Simulation summary

CaMg5 (P-62m) was studied in r²SCAN, where its volume equals 25.5 Å³ per atom.
Within r²SCAN, Sc3Se4 (Cmmm) is found to have a volume of 22.8 Å³ per atom.
Bi2Ge3Se6 (R-3m) was studied in optB86b-vdW, where its volume equals 25.3 Å³ per atom.
Within BEEF-vdW, MoFeP (Pnma) is found to have a volume of 12.2 Å³ per atom.
LaZrTa3O11 (P6322) was studied in r²SCAN, where its volume equals 13.5 Å³ per atom.
Experimentally, Sc3In (P63/mmc) has a volume of 23.13 Å³/atom (diffraction). D019 Sc3In was studied in r²SCAN, where its volume equals 23.1 Å³ per atom.
Within r²SCAN, HfPdAl (Amm2) is found to have a volume of 16.8 Å³ per atom.
Within r²SCAN, Tb2Zr2O7 (Fd-3m) is found to have a volume of 13.2 Å³ per atom.
Experiment gives NbZn2 (P63/mmc) a volume of 15.02 Å³/atom (diffraction). C36 NbZn2 (P63/mmc) was studied in r²SCAN, where its volume equals 14.7 Å³ per atom.
Within r²SCAN, Mg3Rh2Cu (Cmmm) is found to have a volume of 14.8 Å³ per atom.
Within r²SCAN+U, CrVW2O8 (C2/m) is found to have a volume of 10.8 Å³ per atom.
Within r²SCAN, Y2MnAl3 (R-3m) is found to have a volume of 20.1 Å³ per atom.
Ga4SnO8 (C2/m) was studied in r²SCAN, where its volume equals 11.6 Å³ per atom.
NaPd5Si2 (Immm) was studied in r²SCAN, where its volume equals 16.5 Å³ per atom.
Within HSE06+D3, KC6O3NH4 (P2_1/c) is found to have a volume of 11.1 Å³ per atom.
MnFe2Co (Fm-3m) was studied in r²SCAN, where its volume equals 12.1 Å³ per atom.
Within r²SCAN, Ca2BeN2 (I4/mmm) is found to have a volume of 14.4 Å³ per atom.
Co4Ga3Sn (R-3m) was studied in r²SCAN, where its volume equals 12.6 Å³ per atom.
magnesium hafnate (MgHfO3) (R3c) was studied in r²SCAN, where its volume equals 11.4 Å³ per atom.
Within r²SCAN, Ag2AsSe3 (P-1) is found to have a volume of 24.6 Å³ per atom.
Within r²SCAN, Mg2InSbN4 (Pmn2_1) is found to have a volume of 13.9 Å³ per atom.
HfCoSi3 (Cmmm) was studied in r²SCAN, where its volume equals 14.6 Å³ per atom.
pyrochlore Mn2In2O7 was studied in r²SCAN, where its volume equals 10.4 Å³ per atom.
Within r²SCAN, LiMnO4·3H2O (P63mc) is found to have a volume of 9.1 Å³ per atom.